Simulation summary

MACE-MPA-0 (machine-learned potential) predicts that Li2CdSnGa2 (space group R3m, No. 160) (remark: without LO-TO splitting) has a highest zone-center phonon frequency of 260 cm-1.
PBEsol predicts that TiNbCAs (space group R3m, No. 160) (remark: without LO-TO splitting) has a highest zone-center phonon frequency of 606 cm-1.
LDA predicts that SbAlO3 (space group P4mm, No. 99) (at 0.5 GPa) has a calculated smallest direct gap of 1.980 eV.
r2SCAN+D4 gives InGa3TeSe3 (space group P3m1) (+3% uniaxial strain along [11-20]) an energy relative to the unstrained cell of 5.507 meV/atom and a uniaxial stress, positive in tension of 2.095 GPa.
GFN1-xTB (tight binding) gives MoRu9 (space group P-6m2, No. 187) (-1% biaxial strain in the (0001) plane) an energy relative to the unstrained cell of 3.835 meV/atom and a mean in-plane stress, positive in tension of -4.525 GPa.
HSE06 gives ordered Cd0.5Zn0.5O (space group P3m1, No. 156) (at 10 GPa) a calculated smallest direct gap of 1.490 eV.
PBEsol gives TaVRu2 (space group P4/mmm) a lattice constant a of 2.925 Å, a lattice constant c of 6.690 Å, a density of 12.59 g/cm³ and a mean distance to the nearest neighbour of 2.600 Å.
r2SCAN predicts that γ-copper(I) bromide (space group F-43m, No. 216) (+2% biaxial strain in the (001) plane) has a volume of 23 Å³/atom. Experimentally, unstrained CuBr (F-43m) has a volume of 23.03 Å³/atom (diffraction).
PBE gives GaAlNAs (space group Pmm2, No. 25) a calculated band gap of 0.0 eV.
PBEsol predicts that Cu2BiS3 (space group P21/c) (+1.5% uniaxial strain along [100]) has an energy relative to the unstrained cell of 0.512 meV/atom and a uniaxial stress, positive in tension of 0.583 GPa.
EAM (force field) gives MoFeNi (space group P3m1, No. 156) (remark: without LO-TO splitting) a highest zone-center phonon frequency of 223 cm-1.
PBE predicts that PbZnSSe (space group P3m1, No. 156) has a mean electron effective mass of 0.14 m_e.